ordered YSc0.5In0.5N2 (space group Cmmm)
functional: DFT-LDA
calculated smallest valence-to-conduction band gap at the same k-point: 0.755 eV

Rb2N3I (space group P4/mbm)
functional: DFT-LDA
calculated smallest valence-to-conduction band gap at the same k-point: 3.877 eV

wurtzite zinc telluride, uniaxially strained by +1.5% along [0001]
functional: HSE06 hybrid DFT
calculated smallest valence-to-conduction band gap at the same k-point: 2.156 eV
observed: ZnTe (P63mc): band gap = 2.3 eV (nanostructure, micro-photoluminescence of single nanowires at room temperature)

GaNaAs (space group C2/m), shear strain of +1.12% between the [001] and [010] directions
functional: HSE06 hybrid DFT
calculated smallest valence-to-conduction band gap at the same k-point: 0.961 eV
energy relative to the unstrained structure: 0.127 meV per atom
tangential stress: 0.155 GPa

ordered Si0.5Ge0.5 (space group P63mc)
functional: LMBJ
calculated smallest valence-to-conduction band gap at the same k-point: 1.241 eV

ordered InP0.6As0.4 (space group R3m)
functional: r2SCANh
calculated smallest valence-to-conduction band gap at the same k-point: 0.994 eV
observed: InP0.6As0.4 (alloy, F-43m): band gap = 0.93 eV (film, 4 K, photoluminescence)

Na3Ba2CaP2As (space group Amm2)
functional: HSE06 hybrid DFT
calculated smallest valence-to-conduction band gap at the same k-point: 1.868 eV

SnAg2MgTe4 (space group I-42m)
functional: HSE06 hybrid DFT
calculated smallest valence-to-conduction band gap at the same k-point: 0.821 eV

Mg4BeSSe4 (space group R3m)
functional: HSE06 hybrid DFT
calculated smallest valence-to-conduction band gap at the same k-point: 3.584 eV
reciprocal of the direction-averaged inverse hole effective mass: 0.609 m0

NaInSnF6 (space group P312)
functional: r2SCAN0+SOC
calculated smallest valence-to-conduction band gap at the same k-point: 5.198 eV

ZnNa4As2 (space group R-3m), -0.8% (0001) biaxial strain
functional: HSE06 hybrid DFT
calculated smallest valence-to-conduction band gap at the same k-point: 1.336 eV
energy relative to the unstrained structure: 0.598 meV per atom
average of the two in-plane principal stresses (tension taken as positive): -0.446 GPa

gallium sesquisulfide (space group R-3)
functional: HSE06 hybrid DFT
calculated smallest valence-to-conduction band gap at the same k-point: 1.668 eV
observed: Ga2S3 (Cc): band gap = 2.8 eV

ordered In0.25Ga0.75P0.75Sb0.25 (space group P3m1)
functional: HSE06 hybrid DFT
calculated smallest valence-to-conduction band gap at the same k-point: 0.362 eV

GaInSSe2 (space group Cc), -1% (010) biaxial strain
functional: HISS
calculated smallest valence-to-conduction band gap at the same k-point: 2.534 eV

InSb3Se4Te2 (space group R3m), in the BiSb3Se4Te2 lattice
functional: HSE06 hybrid DFT
calculated smallest valence-to-conduction band gap at the same k-point: 0.937 eV

PbBe4SSe4 (space group I-4m2), on the lattice of CdBe4SSe4
functional: DD-r2SCANH
calculated smallest valence-to-conduction band gap at the same k-point: 2.124 eV

In2BP3 (space group I-4m2), -0.5% (001) biaxial strain
functional: HSE06 hybrid DFT
calculated smallest valence-to-conduction band gap at the same k-point: 1.107 eV

TeO2 (space group C2)
functional: optPBE-vdW
calculated smallest valence-to-conduction band gap at the same k-point: 2.936 eV
observed: TeO2 (alpha-TeO2 (paratellurite), P41212): smallest direct gap = 3.79 eV (powder, diffuse reflectance spectroscopy)

ordered Hg0.25Mg0.75Se0.75Te0.25 (space group P3m1), -1.2% (11-20) biaxial strain
functional: DFT (PBEsol)
calculated smallest valence-to-conduction band gap at the same k-point: 0.483 eV

ordered K0.4Na0.6H (space group C2/m)
functional: DD-RSH-CAM
calculated smallest valence-to-conduction band gap at the same k-point: 6.112 eV

HgCuAuGeS4 (space group I-4), in the AuCuHgSiS4 lattice
functional: HISS+SOC
calculated smallest valence-to-conduction band gap at the same k-point: 1.293 eV

Al2Se2Te (space group I41md), at 4 GPa
functional: DD-r2SCANH
calculated smallest valence-to-conduction band gap at the same k-point: 3.560 eV

Na2AgAsO4 (space group I-4)
functional: HSE06 hybrid DFT
calculated smallest valence-to-conduction band gap at the same k-point: 3.233 eV
reciprocal of the direction-averaged inverse hole effective mass: 2.313 m0

BiAl2SbO8 (space group Immm)
functional: TASK
calculated smallest valence-to-conduction band gap at the same k-point: 1.417 eV